Simulation summary

1. thorium nickel phosphide (Th2NiP2) (P63/mmc): the RPA on the volume (on r2SCAN's orbitals) volume by the RPA 20.62 Å³ per atom
2. α-BeCl2: optB86b-vdW volume 21.8 Å³/atom [measured: volume = 22.58 Å³/atom (diffraction)]
3. Ba3FeWN5 (C2/m): r²SCAN formation energy -0.88 eV/atom
4. lanthanum nickel indium oxide (La2NiInO6) (Pmc21): r2SCAN+U formation energy -2.65 eV/atom
5. nickel palladium fluoride (NiPd2F6) (Pnnm): r2SCAN+U magnetic moment 0.00 μB/atom
6. K4FeTe3 (P21/m): HSE06 largest atomic moment 3.49 μB, magnetisation 0.00 T, lead of parallel spins over the best other order -2 meV per magnetic atom
7. SiO (C2221): r²SCAN volume 15.3 Å³/atom
8. VRh (Pm-3m), (221) surface: r²SCAN (remark: perhaps lowered by a distortion) surface energy 2.24 J/m2
9. ZnHfWO6 (Pbcn), gap: HSE06, wavelength: 480, thickness: 500: r2SCAN with independent particles and HSE06's gap, at long wavelengths long-wave refractive index by independent particles 2.14, long-wave birefringence by independent particles 0.096
10. Hf2Zr2CrFeAl6 (P-3m1): r²SCAN formation energy -0.46 eV/atom
11. sodium copper indium telluride (NaCuIn2Te4) (I-4): r2SCAN+rVV10 shear modulus 10 GPa, Young's modulus 28 GPa
12. lanthanum copper titanium oxide (La2CuTiO6) (C2/c): HSE06 formation energy -2.90 eV/atom
13. gallium titanium oxide (Ga2TiO2) (Pmma): r²SCAN density 5.05 g/cm³, energy above competing phases 136 meV/atom, cohesive energy 5.07 eV/atom, states at Fermi level 0.29 per eV per atom
14. Al2SiO5 (C2/c): r²SCAN formation energy -3.17 eV/atom [measured: Al2SiO5 (sillimanite, Pnma): formation enthalpy = -2587.8 kJ/mol (298 K)]
15. MgS (P-43m): r²SCAN shear modulus 18 GPa, Young's modulus 44 GPa
16. Na7Li4Cu3SnTe9 (C2221): HSEsol density 4.49 g/cm³, energy above competing phases 55 meV/atom
17. NbFe2 intermetallic (Fd-3m): r2SCAN+rVV10 volume 13.5 Å³/atom
18. cobalt silicide (Co4Si3) (P21/m): r²SCAN density 7.27 g/cm³, energy above competing phases 49 meV/atom, cohesive energy 5.06 eV/atom, states at Fermi level 0.27 per eV per atom
19. niobium selenide (NbSe) (P21/m), no spin: r2SCAN+rVV10 density 7.15 g/cm³, cohesive energy 5.44 eV/atom, states at Fermi level 0.524 per eV per atom
20. rhenium nitride (ReN2) (P21/c): r²SCAN shear modulus 271 GPa, Young's modulus 665 GPa
21. Ti4Fe3RuRh3Sn4 (P-43m): r²SCAN formation energy -0.49 eV/atom
22. LuMn2Al4 intermetallic (I4/mmm), (301) face: r²SCAN surface energy 1.50 J/m2
23. AgBi2SbO6 (P-1): r2SCAN+rVV10 formation energy -1.30 eV/atom
24. beryllium manganese fluoride (BeMnF6) (Cc): r²SCAN mean voltage with Li down to 1.5 V 3.16 V, capacity for Li down to 1.5 V 602 mAh/g, change of volume with Li down to 1.5 V 36 %
25. Ni10O9(OH)2 (P-3m1): r2SCAN+U+rVV10 calculated least direct gap 3.54 eV
26. AgCoF5 (C2/c): r2SCAN+U volume 13.7 Å³/atom [measured: volume = 13.41 Å³/atom (293 K, diffraction)]
27. Co3Ga4 intermetallic (R-3m): r²SCAN shear modulus 76 GPa, Young's modulus 194 GPa
28. Ti3NbP5 (P3m1): r2SCAN+rVV10 volume 15.6 Å³/atom
29. WSbO5 (P21): r2SCAN+rVV10 formation energy -1.99 eV/atom
30. yttrium manganese carbide (Y3MnC4) (Immm): r²SCAN shear modulus 89 GPa, Young's modulus 212 GPa
31. Sr4CuO5 (Immm): HSE06 formation energy -2.37 eV/atom
32. nickel tantalum silicide (Ni2TaSi) (P63/mmc): r²SCAN formation energy -0.53 eV/atom